Calculated properties

DFT-r2SCAN predicts that W$_2$Mo (space group No. 63) has a volume of 15.8 Å^3/atom.
DFT-r2SCAN gives Ti$_4$GePN$_2$ (space group No. 187) a volume of 12.5 Å^3/atom.
SevenNet-0 (machine-learned potential) gives SiSn (space group P3m1) a volume of 27.2 Å^3/atom.
PET-OMAD-S (machine-learned potential) gives LuPtSi (space group Pnma) a volume of 17.5 Å^3/atom.
PET-MAD-S 1.6 (machine-learned potential) gives BeZnSi$_2$As$_4$ (space group No. 82) a volume of 20.2 Å^3/atom.
MS1 gives TaZr$_3$CN$_3$ (space group No. 25) a volume of 11.9 Å^3/atom.
DFT-PBEsol predicts that NaH2N (space group Pmmn) has a volume of 9.4 Å^3/atom. In experiments on NaH2N (Fddd), the volume is 11.79 Å³/atom (diffraction).
PET-OMat-S (machine-learned potential) predicts that InNbO4 (space group Pnc2) (-1.2% biaxial strain in the (001) plane) has a volume of 12.6 Å^3/atom. Experimentally, unstrained InNbO4 (P2/c) has a volume of 11.96 Å³/atom (diffraction).
DFT-PBEsol predicts that AlSiO$_3$ (space group No. 162) has a volume of 10.8 Å^3/atom.
DFT-r2SCAN predicts that Hf$_2$Nb$_2$Al$_3$ (space group No. 191) has a volume of 17.9 Å^3/atom.
DFT-r2SCAN predicts that NaCaAt$_3$ (space group No. 194) has a volume of 48.6 Å^3/atom.
PET-MAD-S 1.6+D3(BJ) (machine-learned potential) predicts that SrBi$_2$O$_4$ (space group No. 12) (-2% strain applied along the [001] axis) has a volume of 17.9 Å^3/atom.